Simulation summary

Task: estimate the PBE+D3(BJ) result for rhombohedral Bi2 Mn1 Te4 (space group R-3m).
Answer: volume 30.5 Å³/atom
As measured, it has a volume of 31.69 Å³/atom (diffraction).

Task: estimate the r2SCAN+D3(BJ)-ATM result for the (001) surface of monoclinic lithium metaniobate (LiNbO3) (space group C2/c) (d_slab = 19.6 Å) (remark: doubtful: it includes the strain energy of another functional's geometry).
Answer: surface energy 2.46 J/m2

Task: estimate the optB88-vdW result for hexagonal As1 P1 S3 Y4 (space group P-6m2).
Answer: volume 25.0 Å³/atom

Q: What does PBEsol give for Ag_Cu in orthorhombic Au3 Cu1 Ni2 Sn2 (space group Amm2) (1 out of 4) (remark: doubtful)?
A: The lattice constant a is 4.281 Å, the lattice constant b is 5.804 Å and the lattice constant c is 10.41 Å.

Task: estimate the PBE result for V_O[0] (site 3 of 3) in orthorhombic ordered Sn0.75Ge0.25O2 (space group Immm) (supercell size: 24 atoms).
Answer: mean outward shift of the defect site's first shell of neighbours -0.073 Å and largest shift of a host atom 0.168 Å

Q: What does PBEsol give for the tetragonal Au2 Ti1(001) surface (space group I4/mmm) (d_slab = 4.2 Å)?
A: The work function is 4.99 eV.

Task: estimate the PBEsol result for P_Se in rock-salt lead monoselenide (space group Fm-3m) (1 out of 16).
Answer: substitution energy 1.76 eV

Task: estimate the PBE+D3(BJ) result for trigonal Al3 Ga1 S1 Se1 Te2 (space group P3m1).
Answer: formation energy -0.49 eV/atom

Q: What does LDA give for the monoclinic S1 Se1 Te1 Zn3(010) surface (space group Cm) (d_slab = 6.1 Å)?
A: The ionization potential is 5.88 eV.

Q: What does PBEsol give for hexagonal Br3 Rb1 Zn1 (space group P63/mmc)?
A: The density is 4.399 g/cm³, the mean distance to the nearest neighbour is 2.816 Å, the lattice constant a is 7.346 Å, the lattice constant c is 6.310 Å and the mean distance from Rb to its 12 nearest neighbours is 3.752 Å.

Task: estimate the PBEsol result for the monoclinic ordered Zr0.5Hf0.5O2(010) surface (space group P21/m) (d_slab = 3.4 Å).
Answer: mean distance to the nearest neighbour 1.957 Å, distance between the film's outermost nuclei 2.520 Å and shortest distance between two atoms 1.918 Å

Q: What does r2SCAN give for the orthorhombic C3 Hf1 Nb1 Ta1(010) surface (space group Imm2) (d_slab = 9.0 Å)?
A: The density of states within about 0.2 eV of the Fermi level is 0.226 states/eV per atom.

Q: What does r2SCAN give for the (100) surface of W5Mo2 (space group Fmmm) (4.8 Å film)?
A: The density of states within about 0.2 eV of the Fermi level is 0.893 states/eV per atom.

Task: estimate the optB86b-vdW result for the (010) surface of PtGe2 (space group Pnnm) (9.3 Å film) (remark: doubtful: it includes the strain energy of another functional's geometry).
Answer: surface energy 1.42 J/m2

Q: What does PBEsol give for the monoclinic ordered Zr0.5Ti0.5O2(100) surface (space group P21) (d_slab = 9.9 Å)?
A: The electron affinity is 4.75 eV.

Q: What does r2SCAN+rVV10 give for P substituting for O in HAlO2 (space group Pa-3) (1 in 16)?
A: The net spin moment of the cell is 1 μB and the largest spin moment on one atom is 0.183 μB.

Task: estimate the r2SCAN result for B_C in dolomite CaMgC2O6 (space group R-3) (1 out of 8).
Answer: lattice constant a 4.821 Å, lattice constant c 15.97 Å, mean distance from the doped site to its 3 nearest neighbours 1.357 Å and change in volume per atom 0.615 %

Q: What does PBE give for the L12 Pd3Fe(111) surface (d_slab = 9.0 Å)?
A: The mean distance to the nearest neighbour is 2.639 Å, the distance between the film's outermost nuclei is 6.760 Å and the shortest distance between two atoms is 2.625 Å.

Q: What does r2SCAN give for monoclinic K4 O6 Si1 Sn1 (space group P21/m) (remark: doubtful)?
A: The formation energy is -2.11 eV/atom.

Q: What does LAK give for the (11-20) surface of rhombohedral calcium carbodiimide (CaCN2) (space group R-3m) (d_slab = 7.4 Å) (remark: doubtful: it includes the strain energy of another functional's geometry)?
A: The surface energy is 0.79 J/m2.

Task: estimate the PBEsol result for cubic ordered CuI0.25Cl0.75 (space group P-43m).
Answer: birefringence (extraordinary less ordinary index) 0.000

Q: What does PBE give for Hf_Mo in bcc molybdenum (1 out of 32)?
A: The density of states within about 0.4 eV of the Fermi level is 0.644 states/eV per atom.

Task: estimate the PBE result for a neutral Sb vacancy (site 1 of 2) in SbNiO3 (space group R3) (40-atom cell) (remark: doubtful).
Answer: net spin moment of the cell 0.398 μB and largest spin moment on one atom 1.453 μB

Q: What does PBE+D3(BJ) give for a two-dimensional (2D) nanosheet of monoclinic Bi1 Sb3 Se2 Te4 (space group Cm) (2 ML)?
A: The cleavage energy is 0.45 J/m2.